First-principles data

At the r²SCAN+rVV10 level, IrSi$_3$P$_3$ (P1) shows a largest Brillouin figure n⁷p²/ρv of 1122.2 10⁻⁹ m² s/kg, a change of the mean refractive index with pressure of -3.84 10⁻³ per GPa, a largest stress-optic coefficient of 27.3 per TPa and a largest acousto-optic figure of merit for longitudinal sound of 15.56 10⁻¹⁵ s³/kg. At the r²SCAN level, ZnWO4 (P2/c) shows a hole mass in the heaviest direction of 3.82 mₑ, a holes' distance to the next band at their edge of 0.34 eV, an electrons' least distance to the next band, among the states near their edge of 0.65 eV, a holes' least distance to the next band, among the states near their edge of 0.04 eV, a mean mass of the heavier carrier of 2.17 mₑ and a ratio of the heavier carrier's mean mass to the lighter one's of 1.41. At the r²SCAN+rVV10 level, CuAlBr$_4$ (P$\bar{4}$2c) shows a highest vibration at Γ, without the longitudinal shift of 408 cm⁻¹, a strongest Raman line between 120 and 400 cm⁻¹ of 209 cm⁻¹, a scattering efficiency of the strongest Raman line between 120 and 400 cm⁻¹ of 224.4 10⁻⁹ per cm and steradian, a scattering efficiency of all the Raman lines between 120 and 400 cm⁻¹, longitudinal ones aside of 468.7 10⁻⁹ per cm and steradian and a share of the strongest Raman line between 120 and 400 cm⁻¹ in the spectrum's area of 36 %. According to r²SCAN+rVV10, Y3H4Cl2 (P-3m1) has a volume of 16.1 Å³ per atom. According to GGA-PBEsol, SrAu$_5$ (P6/mmm) has a product of λ and the phonons' mean square energy of 24 meV² and a logarithmic mean energy of the phonons that couple of 6.9 meV. At the r²SCAN+rVV10 level, PbSc2Se4 (Pnma) shows a volume of 24.4 Å³ per atom. At the GGA-PBE level, BiVO$_4$ (Cmcm) shows a net moment of 0.00 μB per atom. According to optB86b-vdW, KNH$_2$ (P2$_1$/m) has a volume of 13.0 Å³ per atom. In the lab, it shows a volume of 13.86 Å³/atom (diffraction). According to r²SCAN, In$_2$ThO$_4$ (P4/mmm) has a net moment of 0.00 μB per atom. According to r²SCAN+rVV10, PbICl (P4/nmm) has a density of 6.74 g/cm³, an energy above competing phases of 15 meV/atom and a cohesive energy of 3.05 eV/atom. At the HSE06 with spin-orbit coupling level, TlAuS$_2$ (I$\bar{4}$2d) shows a band gap by HSE06 with spin-orbit coupling of 0.12 eV, an inversion energy by HSE06 (negative if inverted) of -1.01 eV and a topological band gap by HSE06 of 0.12 eV. According to Boltzmann equation in PET-MAD, on a structure that the potential relaxed and DFT didn't, NaLuO$_2$ (R$\bar{3}$m) (temperature: 300) has a share of the lattice thermal conductivity that is tunnelling between modes at 300 K by the Boltzmann equation in a learned potential of 2 %, a share of the heat-carrying phonons' scattering that is by four-phonon collisions at 300 K by the Boltzmann equation in a learned potential of 9 % and a free path beyond which half of the heat is carried at 300 K by the Boltzmann equation in a learned potential of 31.7 nm.